[DFT-PBEsol] TiSi2C3 [Cm], neutral C vacancy (site 4 of 6), 48-atom cell (remark: doubtful): calculated width of the largest electronic gap close to EF = 0.586 eV
[HSE06+D3(BJ)] orpiment (As2S3) [P21/c]: calculated width of the largest electronic gap close to EF = 2.789 eV, calculated energy of the lowest unoccupied state relative to the highest occupied state = 2.789 eV; vs experiment: band gap = 2.5 eV (monoclinic)
[DFT-HSE06] ordered Cd₀.₈Zn₀.₂Te [I4̄m2, #119], neutral Zn(Cd) (site 1 of 2), 30-atom cell: calculated width of the largest electronic gap close to EF = 1.565 eV, calculated energy of the lowest unoccupied state relative to the highest occupied state = 1.565 eV; vs experiment: Cd0.8Zn0.2Te (alloy, F-43m): optical gap = 1.57 eV (300 K, transmission cut-on energy, optical transmission)
[DFT-HSE06] BiGeSbTe₄ [P2, #3]: calculated width of the largest electronic gap close to EF = 0.206 eV, calculated energy of the lowest unoccupied state relative to the highest occupied state = 0.206 eV; vs experiment: BiGeSbTe4 (trigonal, R-3m): band gap = 0.2 eV
[r2SCAN+SOC] MgTe [P4₂/mnm, #136], neutral Cuᵢ, 32-atom cell: calculated width of the largest electronic gap close to EF = 1.784 eV, calculated energy of the lowest unoccupied state relative to the highest occupied state = 0.000 eV; vs experiment: undoped MgTe (zincblende, F-43m): band gap = 3.4 eV (direct, low temperature)
[DFT-PBEsol] HfLaNO₂ [I2₁2₁2₁, #24], P(N), 1 in 6: calculated width of the largest electronic gap close to EF = 1.747 eV, calculated energy of the lowest unoccupied state relative to the highest occupied state = 1.747 eV; vs experiment: undoped HfLaNO2 (Pnma): band gap = 3.35 eV
[DFT-HSE06] AsGa₃P₂ [Pmn2₁, #31], Si(As), 1 in 4: calculated width of the largest electronic gap close to EF = 1.324 eV, calculated energy of the lowest unoccupied state relative to the highest occupied state = 0.000 eV
[DD-r2SCANH] O₄ScV [C2/c, #15], Ge(V), 1 in 4 (remark: doubtful: a hybrid seldom loses a moment, so this one has probably kept a false state from its start): calculated width of the largest electronic gap close to EF = 3.544 eV, calculated energy of the lowest unoccupied state relative to the highest occupied state = 0.000 eV, net spin magnetization integrated over the cell = 0.000 μB, maximum atom-resolved spin moment = 0.000 μB; vs experiment: undoped O4ScV (I41/amd): optical gap = 3.49 eV (77 K, lowest band of the luminescence excitation spectrum)
[GLLB-SC] cubic KO₃Ta: calculated width of the largest electronic gap close to EF = 4.447 eV, calculated energy of the lowest unoccupied state relative to the highest occupied state = 4.447 eV; vs experiment: band gap = 3.6 eV (n-type)
[DFT-HSE06] Sn3PtS7Se [Cm], N substituting for S (site 4 of 5), 1 in 14: calculated width of the largest electronic gap close to EF = 1.677 eV, calculated energy of the lowest unoccupied state relative to the highest occupied state = 1.677 eV, net spin magnetization integrated over the cell = 1 μB, maximum atom-resolved spin moment = 0.727 μB
[DFT-HSE06] Ga₂SSe₂ [I4₁md, #109]: calculated width of the largest electronic gap close to EF = 2.763 eV, calculated energy of the lowest unoccupied state relative to the highest occupied state = 2.763 eV
[DFT-r2SCAN] AgIn₅S₄Se₄ [P4̄2m, #111], neutral v(In) (next to 4 S), 28-atom cell: calculated width of the largest electronic gap close to EF = 1.171 eV, calculated energy of the lowest unoccupied state relative to the highest occupied state = 0.000 eV
[DFT-HSE06] Pb₆SSe₄Te [P1, #1], neutral Sᵢ, 36-atom cell: calculated width of the largest electronic gap close to EF = 0.705 eV, calculated energy of the lowest unoccupied state relative to the highest occupied state = 0.705 eV
[DFT-HSE06] AgNO₃ [P2₁2₁2, #18], Cd(Ag), 1 in 8: calculated width of the largest electronic gap close to EF = 3.384 eV, calculated energy of the lowest unoccupied state relative to the highest occupied state = 0.000 eV
[r2SCAN-L] 2H-Te₂W: calculated width of the largest electronic gap close to EF = 0.955 eV, calculated energy of the lowest unoccupied state relative to the highest occupied state = 0.955 eV; vs experiment: Te2W (6-layer polytype, Pmn21): band gap = 0.03 eV (film, doped, 2 layers, 10 K, ARPES)
[DFT-HSE06] Ga₂O₃ [R3m, #160], Si(Ga) (5-fold site), 1 in 14: calculated width of the largest electronic gap close to EF = 3.425 eV, calculated energy of the lowest unoccupied state relative to the highest occupied state = 0.000 eV; vs experiment: undoped Ga2O3 (C2/m): band gap = 4.7 eV (approximate value)
[DFT-PBEsol] C₄FeK₂O₄ [Fddd, #70], Rh(Fe), 1 in 4: calculated width of the largest electronic gap close to EF = 2.389 eV, calculated energy of the lowest unoccupied state relative to the highest occupied state = 0.000 eV
[HSE06+D3(BJ)] AgCNO [P2₁/m, #11]: calculated width of the largest electronic gap close to EF = 3.225 eV, calculated energy of the lowest unoccupied state relative to the highest occupied state = 3.225 eV
[DFT-r2SCAN] ordered Sc₀.₂In₀.₆Ga₀.₂N [R3m, #160], neutral v(N) (next to 1 Ga and 3 In), 30-atom cell: calculated width of the largest electronic gap close to EF = 0.922 eV, calculated energy of the lowest unoccupied state relative to the highest occupied state = 0.000 eV
[DFT-HSE06] CdPbSe₄Sn₂ [P1̄, #2], In(Pb), 1 in 4: calculated width of the largest electronic gap close to EF = 0.234 eV, calculated energy of the lowest unoccupied state relative to the highest occupied state = 0.000 eV
[DFT-r2SCAN] artroeite (AlF₃H₂O₂Pb), neutral v(F) (next to 1 Al), 36-atom cell: calculated width of the largest electronic gap close to EF = 3.559 eV, calculated energy of the lowest unoccupied state relative to the highest occupied state = 0.845 eV
[DFT (LDA)] Pb₂S₂SeSn [Pm, #6], neutral Oᵢ, 24-atom cell: calculated width of the largest electronic gap close to EF = 0.447 eV, calculated energy of the lowest unoccupied state relative to the highest occupied state = 0.447 eV
[DFT-HSE06] RbCN5O2 [P1], P substituting for N (site 4 of 5), 1 in 20: calculated width of the largest electronic gap close to EF = 3.814 eV, calculated energy of the lowest unoccupied state relative to the highest occupied state = 3.814 eV
[DFT-HSE06] MgTa2O6 [P42/mnm], Ge substituting for Mg, 1 in 4: calculated width of the largest electronic gap close to EF = 2.063 eV, calculated energy of the lowest unoccupied state relative to the highest occupied state = 2.063 eV; vs experiment: undoped MgTa2O6 (P42/mnm): band gap = 4.28 eV (absorption edge in optical transmission)
[DFT-HSE06] ScIn3Al4N8 [C2]: calculated width of the largest electronic gap close to EF = 3.039 eV, calculated energy of the lowest unoccupied state relative to the highest occupied state = 3.039 eV
[MN15] As₅Ga₇P₂ [I4̄m2, #119], neutral v(As) (site 2 of 3), 28-atom cell (remark: doubtful: a missing or small moment may come from starting with too little spin, or none): calculated width of the largest electronic gap close to EF = 0.492 eV, calculated energy of the lowest unoccupied state relative to the highest occupied state = 0.000 eV, net spin magnetization integrated over the cell = 0.000 μB, maximum atom-resolved spin moment = 0.000 μB
[HISS] Cd₂Pb₄SnTe₇ [Cm, #8], neutral Cd(Pb) (site 2 of 4), 42-atom cell: calculated width of the largest electronic gap close to EF = 0.463 eV, calculated energy of the lowest unoccupied state relative to the highest occupied state = 0.463 eV
[DSH] As₅AuSr₈ [I4̄, #82], neutral v(As) (site 2 of 2), 28-atom cell: calculated width of the largest electronic gap close to EF = 0.740 eV, calculated energy of the lowest unoccupied state relative to the highest occupied state = 0.321 eV, net spin magnetization integrated over the cell = 1 μB, maximum atom-resolved spin moment = 0.094 μB
[DFT-HSE06] ordered PbSe₀.₇₅Te₀.₂₅ [C2/m, #12], neutral Te(Pb) (site 1 of 5), 32-atom cell: calculated width of the largest electronic gap close to EF = 0.377 eV, calculated energy of the lowest unoccupied state relative to the highest occupied state = 0.377 eV
[DFT-HSE06] BaCu₂O₄ [I4₁/a, #88], neutral v(O), 28-atom cell: calculated width of the largest electronic gap close to EF = 0.626 eV, calculated energy of the lowest unoccupied state relative to the highest occupied state = 0.626 eV
[DFT-PBEsol] LiGaI4 [I-4], Hg substituting for Ga, 1 in 5: calculated width of the largest electronic gap close to EF = 2.144 eV, calculated energy of the lowest unoccupied state relative to the highest occupied state = 0.000 eV
[DFT (LDA)] Al₃As₅Ga₃P [P1, #1]: calculated width of the largest electronic gap close to EF = 1.002 eV, calculated energy of the lowest unoccupied state relative to the highest occupied state = 1.002 eV